First-principles data

Hf4Sn3Te3S8 in P3 was studied in HSE, where its calculated minimum direct energy gap equals 0.36 eV.
In the lab, NaVO3 (C2/c) shows a band gap of 3.1 eV (powder, 295 K, diffuse reflectance). β-NaVO3 in Pnma was studied in HSE, where its calculated minimum direct energy gap equals 4.75 eV.
Within HSE, palmierite-type strontium phosphate is found to have a calculated minimum direct energy gap of 7.70 eV.
Rb3Pd2Sc3Se10 in Cm was studied in HSE, where its calculated minimum direct energy gap equals 1.02 eV.
NaScO2 in I41/amd was studied in HSE, where its calculated minimum direct energy gap equals 5.36 eV, its theoretical density equals 3.67 g/cc and its formation energy ΔEcp relative to the most competing phases equals 86 meV per atom.
Within HSEsol, KZnP in P213 is found to have a calculated minimum direct energy gap of 2.25 eV, a theoretical density of 3.19 g/cc and a formation energy ΔEcp relative to the most competing phases of 102 meV per atom.
ordered Cs0.8K0.2F in R-3m was studied in HSE, where its calculated minimum direct energy gap equals 7.52 eV, its theoretical density equals 4.23 g/cc and its formation energy ΔEcp relative to the most competing phases equals 30 meV per atom.
triclinic neodymium orthoborate was studied in PBE0 (remark: 4f levels left out), where its calculated minimum direct energy gap equals 7.66 eV.
Within HSE, KCuS in Pnma is found to have a calculated minimum direct energy gap of 2.92 eV.
Within r²SCAN+rVV10, K2CaSc2S5 in Cm is found to have a calculated minimum direct energy gap of 2.27 eV.
Within HSE, Be3Ga2B2S9 in P1 is found to have a calculated minimum direct energy gap of 3.81 eV.
Within HSE, GaTeBr in P-3m1 is found to have a calculated minimum direct energy gap of 2.52 eV.
Within HSE, K3VS4 (potassium tetrathiovanadate) in Cmc21 is found to have a calculated minimum direct energy gap of 2.54 eV.
Within HSE, ordered PbSe0.25S0.75 in R-3m is found to have a calculated minimum direct energy gap of 0.78 eV.
Sr2CrVO6 in P63mc was studied in r²SCAN+U, where its calculated minimum direct energy gap equals 1.34 eV.
LuY2BiO6 in R3 was studied in HSE, where its calculated minimum direct energy gap equals 4.38 eV and its theoretical density equals 7.42 g/cc.